Calculated properties

| crystal | space group | case | expt. | functional | remark | result |
|---|---|---|---|---|---|---|
| GaTaO4 | Cmmm | uniaxial strain ε = +3% along [100] | - | PET-MAD-S 1.6 (machine-learned potential) | - | isotropic average of the lattice thermal conductivity tensor at room temperature 14.66 W/m-K; direction-averaged lattice contribution to the thermal conductivity at room temperature with every element isotopically pure 14.69 W/m-K |
| Zn3CdS4 | P63mc | - | - | PET-OMat-S (machine-learned potential) | - | isotropic average of the lattice thermal conductivity tensor at room temperature 12.59 W/m-K; κph(300 K) perpendicular to the c axis 12.03 W/m-K; c-axis lattice thermal conductivity at room temperature 13.70 W/m-K; direction-averaged lattice contribution to the thermal conductivity at room temperature with every element isotopically pure 13.33 W/m-K |
| PbO | P213 | - | PbO (phase not stated): thermal conductivity = 2.9 W/(m K) (polycrystal, 311 K) | PET-OMat-S (machine-learned potential) | - | isotropic average of the lattice thermal conductivity tensor at room temperature 4.347 W/m-K; direction-averaged lattice contribution to the thermal conductivity at room temperature with every element isotopically pure 4.354 W/m-K |
| ScInAl2N4 | P2/m | under an applied pressure of 2 GPa | - | PET-MAD-S 1.6 (machine-learned potential) | - | isotropic average of the lattice thermal conductivity tensor at room temperature 16.39 W/m-K; direction-averaged lattice contribution to the thermal conductivity at room temperature with every element isotopically pure 16.40 W/m-K |
| AlBN2 | R3m | under an applied pressure of 10 GPa | - | PET-MAD-S 1.6 (machine-learned potential) | - | isotropic average of the lattice thermal conductivity tensor at room temperature 82.30 W/m-K; κph(300 K) perpendicular to the c axis 93.63 W/m-K; c-axis lattice thermal conductivity at room temperature 59.62 W/m-K; direction-averaged lattice contribution to the thermal conductivity at room temperature with every element isotopically pure 84.29 W/m-K |
| β-TeO3 | - | -2% equibiaxial strain in (0001) | - | PET-MAD-S 1.6+D3(BJ) (machine-learned potential) | - | isotropic average of the lattice thermal conductivity tensor at room temperature 69.86 W/m-K; κph(300 K) perpendicular to the c axis 59.76 W/m-K; c-axis lattice thermal conductivity at room temperature 90.05 W/m-K; direction-averaged lattice contribution to the thermal conductivity at room temperature with every element isotopically pure 73.15 W/m-K |
| ordered Mg0.6Zn0.4O | I4/mmm | - | - | PET-OMAD-S (machine-learned potential) | - | isotropic average of the lattice thermal conductivity tensor at room temperature 10.80 W/m-K; κph(300 K) perpendicular to the c axis 11.84 W/m-K; direction-averaged lattice contribution to the thermal conductivity at room temperature with every element isotopically pure 11.02 W/m-K |
| CdI2-type HfS2 | - | - | - | r2SCAN+D3(BJ) | - | isotropic average of the lattice thermal conductivity tensor at room temperature 13.07 W/m-K; κph(300 K) perpendicular to the c axis 18.21 W/m-K; direction-averaged lattice contribution to the thermal conductivity at room temperature with every element isotopically pure 13.16 W/m-K |
| Na3LuO3 | Pm-3m | - | - | DFT-r2SCAN | - | isotropic average of the lattice thermal conductivity tensor at room temperature 13.56 W/m-K; direction-averaged lattice contribution to the thermal conductivity at room temperature with every element isotopically pure 13.56 W/m-K |
| GeSi2 | Imma | uniaxial strain ε = +0.5% along [010] | - | PET-OMat-S (machine-learned potential) | - | isotropic average of the lattice thermal conductivity tensor at room temperature 48.42 W/m-K; direction-averaged lattice contribution to the thermal conductivity at room temperature with every element isotopically pure 54.24 W/m-K |
| tetragonal PtS | - | under an applied pressure of 3 GPa | - | PET-OMat-S (machine-learned potential) | - | isotropic average of the lattice thermal conductivity tensor at room temperature 59.76 W/m-K; κph(300 K) perpendicular to the c axis 59.40 W/m-K; c-axis lattice thermal conductivity at room temperature 60.49 W/m-K; direction-averaged lattice contribution to the thermal conductivity at room temperature with every element isotopically pure 62.43 W/m-K |
| Mg2ZnO3 | P4/nmm | - | - | PET-OMat-S (machine-learned potential) | - | isotropic average of the lattice thermal conductivity tensor at room temperature 9.706 W/m-K; κph(300 K) perpendicular to the c axis 10.78 W/m-K; c-axis lattice thermal conductivity at room temperature 7.552 W/m-K; direction-averaged lattice contribution to the thermal conductivity at room temperature with every element isotopically pure 9.915 W/m-K |
| wurtzite MgO | P63mc | - | MgO (Fm-3m): thermal conductivity = 36 W/(m K) (filler material); MgO (cubic, Fm-3m): thermal conductivity = 36 W/(m K); MgO (magnesia, Fm-3m): thermal conductivity = 37 W/(m K) (298 K) | DFT-PBEsol | - | isotropic average of the lattice thermal conductivity tensor at room temperature 94.39 W/m-K; κph(300 K) perpendicular to the c axis 86.47 W/m-K; c-axis lattice thermal conductivity at room temperature 110.2 W/m-K; direction-averaged lattice contribution to the thermal conductivity at room temperature with every element isotopically pure 103.7 W/m-K |
| CdHg2STe2 | P3m1 | - | - | DFT-PBEsol | doubtful: two programs disagree under PBEsol | isotropic average of the lattice thermal conductivity tensor at room temperature 1.000 W/m-K; κph(300 K) perpendicular to the c axis 1.040 W/m-K; c-axis lattice thermal conductivity at room temperature 0.921 W/m-K; direction-averaged lattice contribution to the thermal conductivity at room temperature with every element isotopically pure 1.004 W/m-K |
| cubic BaF2 | Fm-3m | initialized in the C2/m phase | thermal conductivity = 0.12 W/(cm K) (fluorite, single crystal, 273 K) | PET-MAD-S 1.6 (machine-learned potential) | - | isotropic average of the lattice thermal conductivity tensor at room temperature 8.718 W/m-K; direction-averaged lattice contribution to the thermal conductivity at room temperature with every element isotopically pure 8.743 W/m-K |
| GaAlAsSb | Pmm2 | - | - | PET-OMAD-S (machine-learned potential) | - | isotropic average of the lattice thermal conductivity tensor at room temperature 29.31 W/m-K; direction-averaged lattice contribution to the thermal conductivity at room temperature with every element isotopically pure 29.73 W/m-K |
| 1T-SnSe2 | P-3m1 | - | thermal conductivity = 6.9 W/(m K) (single crystal, in the basal plane, 300 K, laser flash), thermal conductivity = 0.9 W/(m K) (single crystal, along c, 300 K, laser flash) | rVV10 | doubtful: two programs disagree under rVV10 | isotropic average of the lattice thermal conductivity tensor at room temperature 3.832 W/m-K; c-axis lattice thermal conductivity at room temperature 1.082 W/m-K; direction-averaged lattice contribution to the thermal conductivity at room temperature with every element isotopically pure 3.881 W/m-K |
| zinc-blende GaSb | F-43m | - | thermal conductivity = 40 W/(m K) (300 K) | DFT-PBEsol | - | isotropic average of the lattice thermal conductivity tensor at room temperature 31.67 W/m-K; direction-averaged lattice contribution to the thermal conductivity at room temperature with every element isotopically pure 32.52 W/m-K |
| Hf3N4 | Fd-3m | - | - | DFT-PBEsol | doubtful | isotropic average of the lattice thermal conductivity tensor at room temperature 12.39 W/m-K; direction-averaged lattice contribution to the thermal conductivity at room temperature with every element isotopically pure 12.45 W/m-K |
| ordered Ge0.75Si0.25 | P3m1 | - | - | PET-OMAD-S (machine-learned potential) | - | isotropic average of the lattice thermal conductivity tensor at room temperature 26.45 W/m-K; κph(300 K) perpendicular to the c axis 29.49 W/m-K; c-axis lattice thermal conductivity at room temperature 20.36 W/m-K; direction-averaged lattice contribution to the thermal conductivity at room temperature with every element isotopically pure 28.77 W/m-K |
| ordered In0.5Ga0.5As | R3m | - | In0.5Ga0.5As (alloy, F-43m): thermal conductivity = 0.05 W/(cm K) (polycrystal, lattice part, minimum of the alloy series) | PET-OMAD-S (machine-learned potential) | - | isotropic average of the lattice thermal conductivity tensor at room temperature 11.41 W/m-K; κph(300 K) perpendicular to the c axis 12.61 W/m-K; direction-averaged lattice contribution to the thermal conductivity at room temperature with every element isotopically pure 11.47 W/m-K |
| antiperovskite Sr3NSb | - | - | - | DFT-r2SCAN | - | isotropic average of the lattice thermal conductivity tensor at room temperature 2.793 W/m-K; direction-averaged lattice contribution to the thermal conductivity at room temperature with every element isotopically pure 2.801 W/m-K |
| 2H-CuAlO2 | - | +1% equibiaxial strain in (11-20) | unstrained CuAlO2 (delafossite, R-3m): thermal conductivity = 3.5 W/(m K) (298 K) | PET-OMat-S (machine-learned potential) | - | isotropic average of the lattice thermal conductivity tensor at room temperature 39.65 W/m-K; κph(300 K) perpendicular to the c axis 38.03 W/m-K; c-axis lattice thermal conductivity at room temperature 42.90 W/m-K; direction-averaged lattice contribution to the thermal conductivity at room temperature with every element isotopically pure 40.11 W/m-K |
| Si3GeSn2 | I-4m2 | - | - | DFT-PBEsol | doubtful: two programs disagree under PBEsol | isotropic average of the lattice thermal conductivity tensor at room temperature 42.54 W/m-K; κph(300 K) perpendicular to the c axis 46.49 W/m-K; direction-averaged lattice contribution to the thermal conductivity at room temperature with every element isotopically pure 51.73 W/m-K |
| GaAl3N4 | Amm2 | -1.5% biaxial strain in the (001) plane | - | DFT-r2SCAN | - | isotropic average of the lattice thermal conductivity tensor at room temperature 146.0 W/m-K; direction-averaged lattice contribution to the thermal conductivity at room temperature with every element isotopically pure 153.7 W/m-K |
| Y2VAsO8 | I-4m2 | - | - | PET-OMat-S (machine-learned potential) | - | isotropic average of the lattice thermal conductivity tensor at room temperature 7.451 W/m-K; κph(300 K) perpendicular to the c axis 6.179 W/m-K; c-axis lattice thermal conductivity at room temperature 9.995 W/m-K; direction-averaged lattice contribution to the thermal conductivity at room temperature with every element isotopically pure 7.462 W/m-K |
| ordered Cd0.6Zn0.4S | R3m | - | - | PET-MAD-S 1.6 (machine-learned potential) | - | isotropic average of the lattice thermal conductivity tensor at room temperature 5.727 W/m-K; κph(300 K) perpendicular to the c axis 6.436 W/m-K; c-axis lattice thermal conductivity at room temperature 4.309 W/m-K; direction-averaged lattice contribution to the thermal conductivity at room temperature with every element isotopically pure 5.894 W/m-K |
| ordered Mg0.25Cd0.75Te | I-42m | - | - | PET-OMAD-S (machine-learned potential) | - | isotropic average of the lattice thermal conductivity tensor at room temperature 4.441 W/m-K; κph(300 K) perpendicular to the c axis 4.527 W/m-K; c-axis lattice thermal conductivity at room temperature 4.270 W/m-K; direction-averaged lattice contribution to the thermal conductivity at room temperature with every element isotopically pure 4.506 W/m-K |
| Mg2SeTe | R-3m | at 1 GPa | - | DFT-r2SCAN | doubtful | isotropic average of the lattice thermal conductivity tensor at room temperature 3.063 W/m-K; κph(300 K) perpendicular to the c axis 2.930 W/m-K; c-axis lattice thermal conductivity at room temperature 3.328 W/m-K; direction-averaged lattice contribution to the thermal conductivity at room temperature with every element isotopically pure 3.108 W/m-K |
| ordered BeSe0.4Te0.6 | I-4m2 | under an applied pressure of 3 GPa | - | PET-OMat-S (machine-learned potential) | - | isotropic average of the lattice thermal conductivity tensor at room temperature 42.29 W/m-K; κph(300 K) perpendicular to the c axis 50.17 W/m-K; direction-averaged lattice contribution to the thermal conductivity at room temperature with every element isotopically pure 59.66 W/m-K |
| ZnSiN2 | I-42d | -1.2% equibiaxial strain in (001) | - | PET-OMAD-S (machine-learned potential) | - | isotropic average of the lattice thermal conductivity tensor at room temperature 51.02 W/m-K; κph(300 K) perpendicular to the c axis 50.56 W/m-K; c-axis lattice thermal conductivity at room temperature 51.93 W/m-K; direction-averaged lattice contribution to the thermal conductivity at room temperature with every element isotopically pure 54.12 W/m-K |
| CsNaS | P63/mmc | - | - | DFT-r2SCAN | - | isotropic average of the lattice thermal conductivity tensor at room temperature 1.430 W/m-K; κph(300 K) perpendicular to the c axis 1.671 W/m-K; c-axis lattice thermal conductivity at room temperature 0.949 W/m-K; direction-averaged lattice contribution to the thermal conductivity at room temperature with every element isotopically pure 1.432 W/m-K |